crystal & symmetry & system & method & remark & result & experimental value \\
\hline
aluminium trifluoride (AlF$_{3}$) & Pm$\bar{3}$m, No. 221 & neutral helium in an interstitial position, 64-atom supercell & DD-r²SCANH & - & theoretical widest gap in the density of states around E$_{F}$ 14.82 eV; theoretical occupied-unoccupied gap 14.82 eV & undoped AlF3 (R-3c): band gap = 11.0 eV (approximate value) \\
In$_{2}$ScYN$_{4}$ & C2/m, No. 12 & neutral scandium-on-indium antisite (site 2 of 2), 32-atom supercell & DD-RSH-CAM & - & theoretical widest gap in the density of states around E$_{F}$ 2.373 eV; theoretical occupied-unoccupied gap 2.373 eV & - \\
AlInCu$_{2}$SSe$_{3}$ & P1, No. 1 & neutral xenon in an interstitial position, 40-atom supercell & hybrid DFT (HSE06) & - & theoretical widest gap in the density of states around E$_{F}$ 1.356 eV; theoretical occupied-unoccupied gap 1.356 eV & - \\
chalcopyrite zinc tin diarsenide & - & substitutional tantalum impurity at the tin site, substitution level 1/8 & DFT (r2SCAN) & - & theoretical widest gap in the density of states around E$_{F}$ 0.355 eV; theoretical occupied-unoccupied gap 0.000 eV & undoped ZnSnAs2 (I-42d): band gap = 0.7 eV (polycrystal, thermal gap from Arrhenius slope of high-temperature conductivity) \\
Al$_{4}$GaB$_{3}$N$_{8}$ & Cm, No. 8 & neutral vacancy on the aluminum sublattice (site 1 of 4), 32-atom supercell & hybrid DFT (HSE06) & doubtful: the cell, or its vacuum, may be too small for this result & theoretical widest gap in the density of states around E$_{F}$ 2.358 eV; theoretical occupied-unoccupied gap 1.702 eV; total magnetization of the cell 1 Bohr magnetons; largest on-site spin moment 0.582 Bohr magnetons & - \\
ZnSnO$_{2}$ & Pm, No. 6 & - & hybrid DFT (HSE06) & - & theoretical widest gap in the density of states around E$_{F}$ 1.928 eV; theoretical occupied-unoccupied gap 1.928 eV & - \\
Zn$_{2}$CdMg$_{2}$O$_{5}$ & C2, No. 5 & neutral vacancy on the oxygen sublattice (next to 2 Mg and 2 Zn), 30-atom supercell & revPBE0 & - & theoretical widest gap in the density of states around E$_{F}$ 3.313 eV; theoretical occupied-unoccupied gap 3.313 eV & - \\
RhPCl$_{2}$ & - & substitutional arsenic impurity at the phosphorus site in a sheet, substitution level 1/9 & MS1 & - & theoretical widest gap in the density of states around E$_{F}$ 2.341 eV; theoretical occupied-unoccupied gap 2.341 eV & - \\
TlK$_{2}$AsCl$_{6}$ & R3, No. 146 & substitutional strontium impurity at the potassium site (site 1 of 2), substitution level 1/6 & DD-RSH-CAM & doubtful: the run may have ended in a false, metastable or unconverged electronic or spin state & theoretical widest gap in the density of states around E$_{F}$ 2.020 eV; theoretical occupied-unoccupied gap 0.000 eV & - \\
barium zirconium oxide (BaZrO$_{3}$) & I4/mcm, No. 140 & - & DFT (PBEsol) & - & theoretical widest gap in the density of states around E$_{F}$ 3.255 eV; theoretical occupied-unoccupied gap 3.255 eV & BaZrO3 (Pm-3m): band gap = 4.97 eV (powder, 295 K, diffuse reflectance) \\
WYN$_{3}$ & R3c, No. 161 & substitutional oxygen impurity at the nitrogen site, substitution level 1/24 & DFT (r2SCAN) & - & theoretical widest gap in the density of states around E$_{F}$ 0.757 eV; theoretical occupied-unoccupied gap 0.000 eV & - \\
Mg3S2Se & Cc & - & r²SCAN0 & - & theoretical widest gap in the density of states around E$_{F}$ 5.135 eV; theoretical occupied-unoccupied gap 5.135 eV & - \\
In2STe2 & Cm & neutral S-on-Te antisite, 35-atom cell & DD-r²SCANH & - & theoretical widest gap in the density of states around E$_{F}$ 2.284 eV; theoretical occupied-unoccupied gap 2.284 eV & - \\
ordered PbS$_{0.625}$Se$_{0.375}$ & P$\bar{1}$, No. 2 & - & HISS & - & theoretical widest gap in the density of states around E$_{F}$ 0.995 eV; theoretical occupied-unoccupied gap 0.995 eV & - \\
CdK$_{2}$CsF$_{5}$ & Immm, No. 71 & - & r²SCAN+rVV10 & - & theoretical widest gap in the density of states around E$_{F}$ 5.062 eV; theoretical occupied-unoccupied gap 5.062 eV & - \\
AgFeZr2F11 & C2/m & Sc substituting for Zr, 1 in 4 & MN15 & doubtful & theoretical widest gap in the density of states around E$_{F}$ 2.294 eV & - \\